First-principles data

ZnHg$_{2}$CdS$_{4}$ (No. 156) by DFT-HSE06 → E$_{form}$ -0.5 eV/atom
Mo$_{2}$Y$_{2}$O$_{7}$ pyrochlore, P = 5 GPa by DFT-PBEsol → cell volume per atom 12 Å³/atom [measured: Mo2Y2O7 (Fd-3m) at ambient pressure: volume 12.17 Å³/atom (diffraction)]
In$_{4}$Ge$_{4}$Te$_{3}$S (No. 6) by DFT (LDA) (remark: doubtful: it includes the strain energy of another functional's geometry) → E$_{form}$ -0.2 eV/atom
MoP2 (C2/m), -1.2% uniaxial strain along [001] by DFT-PBEsol → near-Fermi-level density of states (DOS, window half-width ≈ 0.2 eV) 0.239 states/eV per atom, ΔE vs. the undeformed cell 2.174 meV/atom, applied uniaxial stress (σ > 0 for tension) -3.841 GPa
Ni$_{3}$Sb$_{4}$ (No. 12), P = 7.5 GPa by SCAN+rVV10 → computed bandgap energy 0.0 eV
Al$_{3}$ZnNi$_{4}$La$_{2}$ (No. 115) by DFT-r2SCAN → crystallographic density D$_{x}$ 6.250 g/cc, mean distance to the closest neighbouring atom 2.586 Å, unit-cell edge length a 4.231 Å, c-axis length 9.780 Å, mean distance between the Al site and its first-shell neighbors 2.429 Å
CdSn$_{2}$Br$_{6}$ (No. 162), using the Pb$_{2}$CdBr$_{6}$ cell parameters by r2SCAN+rVV10 → mean distance to the closest neighbouring atom 2.856 Å, average distance from the Sn site to its 6 nearest neighbors 3.004 Å
RhIrMnV (No. 47), (001) plane strained biaxially by +3% by DFT-PBEsol (remark: doubtful) → near-Fermi-level density of states (DOS, window half-width ≈ 0.2 eV) 0.910 states/eV per atom, avg. Fermi velocity v$_{F}$ 3.938 10⁵ m/s, spin polarization around the Fermi energy -26.52 %, largest atomic spin magnetic moment 2.219 μ_B, MAE (positive for easy axis) -0.329 meV/atom, MCA energy density (+ easy axis, − easy plane) -3.968 MJ/m³
BiInKH (No. 156) by DFT-r2SCAN → elastic stiffness constant C$_{33}$ 20.23 GPa, elastic stiffness constant C$_{44}$ 12.19 GPa, Voigt-Reuss-Hill Poisson ratio ν$_{VRH}$ 0.233, longitudinal sound velocity v$_{l}$ (polycrystalline) 2.727 km/s, transverse wave speed c$_{T}$ in a polycrystalline solid 1.609 km/s, Debye temperature from elastic constants 172.2 K
V2MoCrN4 (P-6m2) by SevenNet-l3i5 (machine-learned potential) → lowest zone-centre optic mode frequency (negative when imaginary) 64.83 cm⁻¹
FeAs (No. 109) by r2SCAN+rVV10 → reflectance at 589 nm 52.11 %, refractive index at 589 nm 3.031, imaginary part of the refractive index at 589 nm 3.011, refractive index at 193 nm 1.315, imaginary part of the refractive index at 193 nm 2.530
Na3Ba3As2Bi (P-62m), at 3 GPa by DFT-HSE06 → CBM effective mass 0.26 m0
Al$_{2}$Ti$_{5}$C$_{3}$ (No. 166) by r2SCAN+rVV10 → near-Fermi-level density of states (DOS, window half-width ≈ 0.2 eV) 0.315 states/eV per atom
Al$_{2}$Cu$_{2}$SSe$_{3}$ (No. 1) by DFT-r2SCAN → CBM effective mass 0.18 m0
PdSe2 (Pnnm) by HSE06+D3(BJ) → computed bandgap energy 0.0 eV [measured: PdSe2 (layered pentagonal, Pbca): band gap 0.49 eV (300 K, photoconductor spectral response)]
HfV2C2 (Immm) by DFT-r2SCAN → near-Fermi-level density of states (DOS, window half-width ≈ 0.2 eV) 0.334 states/eV per atom
Mg$_{4}$CdSe$_{3}$Te$_{2}$ (No. 8) by DFT-HSE06 → computed E$_{g}$^dir 2.496 eV
FeCdRbCsH$_{6}$ (No. 156), using the CsRbMgFeH$_{6}$ cell parameters by optB88-vdW (remark: doubtful) → hole effective mass (harmonic mean over directions) 6.932 m0
Ba$_{4}$SbTe$_{2}$I (No. 139) by LAK → cell volume per atom 46 Å³/atom
BaTa4O6 (P4/mmm) by DFT-PBEsol → E$_{form}$ -2.6 eV/atom
AgIn$_{2}$Au$_{6}$ (No. 12) by DFT-r2SCAN → near-Fermi-level density of states (DOS, window half-width ≈ 0.2 eV) 0.243 states/eV per atom
Al$_{3}$Ga$_{3}$P$_{4}$N$_{2}$ (No. 156), (11$\bar{2}$0) plane strained biaxially by -1.2% by DFT-HSE06 → unit-cell edge length a 3.584 Å, c-axis length 17.78 Å, crystallographic density D$_{x}$ 3.674 g/cc, mean distance to the closest neighbouring atom 2.133 Å, minimum first-shell distance around P 2.259 Å, longest P bond length in the first coordination shell 2.334 Å
HfBaSb$_{2}$O$_{8}$ (No. 12), (001) plane strained biaxially by +0.75% by MACE-MPA-0+D3(BJ) (machine-learned potential) → ΔE vs. the undeformed cell 0.586 meV/atom, half-trace of the in-plane stress tensor (compression negative) 0.710 GPa
SnHfO$_{4}$ (No. 119) by DFT-PBEsol → cell volume per atom 14 Å³/atom
Pd$_{2}$Si (No. 194) by vdW-DF (remark: doubtful: it includes the strain energy of another functional's geometry) → E$_{form}$ -0.3 eV/atom [measured: Pd2Si (P-62m): formation enthalpy -240 kJ/mol, or -0.828 eV/atom (298 K)]
Ga$_{3}$Sc$_{5}$ (No. 123) by MACE-MPA-0 (machine-learned potential) (remark: doubtful: it relaxed to a cell whose proportions differ from the given one's by over 8%; without LO-TO splitting) → maximum zone-center phonon frequency (no LO-TO splitting) 195 cm⁻¹
In3GaP2As2 (Amm2) by PET-MAD-S 1.6+D3(BJ) (machine-learned potential) → cell volume per atom 25 Å³/atom
Fe$_{4}$MoTa (No. 164) by DFT-PBEsol (remark: doubtful) → near-Fermi-level density of states (DOS, window half-width ≈ 0.4 eV) 1.290 states/eV per atom, spin polarization around the Fermi energy 3.74 %, largest atomic spin magnetic moment 1.068 μ_B
Al$_{4}$B$_{3}$As$_{7}$ (No. 160) by PET-OMAD-S (machine-learned potential) → elastic stiffness constant C$_{44}$ 42.81 GPa, Voigt-Reuss-Hill Poisson ratio ν$_{VRH}$ 0.260, Vickers hardness (empirical model) 7.145 GPa, longitudinal sound velocity v$_{l}$ (polycrystalline) 5.907 km/s, transverse wave speed c$_{T}$ in a polycrystalline solid 3.365 km/s, Debye temperature from elastic constants 418.3 K
SnMg$_{7}$ (No. 225), (001) plane strained biaxially by +2% by HSEsol → computed bandgap energy 0.0 eV
LuInTe3 (Cmc21) by MACE-MPA-0+D3(BJ) (machine-learned potential) → Voigt–Reuss–Hill shear modulus 11.82 GPa, E$_{VRH}$ 30.51 GPa, Voigt-Reuss-Hill Poisson ratio ν$_{VRH}$ 0.291
Ag$_{6}$SeO$_{6}$ (No. 148), under biaxial strain of +2% in the (11$\bar{2}$0) plane, other dimensions fixed by PET-OMat-S (machine-learned potential) → ΔE vs. the undeformed cell 4.235 meV/atom, half-trace of the in-plane stress tensor (compression negative) 2.236 GPa